When TiAu2In [P4/mmm] is calculated with SevenNet-l3i5 (machine-learned potential) (remark: doubtful: it relaxed to a cell whose proportions differ from the given one's by over 8%), the volume is 18.8 Å³ per atom. In the lab, TiAu2In (Fm-3m) shows a volume of 17.38 Å³/atom (diffraction).